Compound	Symmetry	Case	Theory	Volume [Å³/atom]	lab value
Co8 Nb1 Ta1 Ti2	R3m, #160	at p = 5 GPa	PET-OMat-S (machine-learned potential)	12.1	-
GaAl6As5Sb2	R3m	-	PET-OMat-S (machine-learned potential)	25.4	-
half-Heusler TiPtGe	-	-	GGA-PBEsol	17.3	-
Ir1 Mn3 Mo3 Pd1	Pm, #6	-	PET-OMat-S (machine-learned potential)	13.6	-
Ir1 Pt1	P4/mmm, #123	-	MACE-MPA-0 (machine-learned potential)	14.9	-
Zr2Ag	Cmmm	-	GGA-PBE	20.9	Zr2Ag (I4/mmm): volume 21.08 Å³/atom (diffraction)
As1 Ga4 P1 Sb2	Cm, #8	-3% biaxial strain parallel to (001)	MACE-MPA-0 (machine-learned potential)	24.9	-
As1 Fe4 P1	P4mm, #99	+1.2% biaxial strain parallel to (001)	SevenNet-0 (machine-learned potential)	12.2	-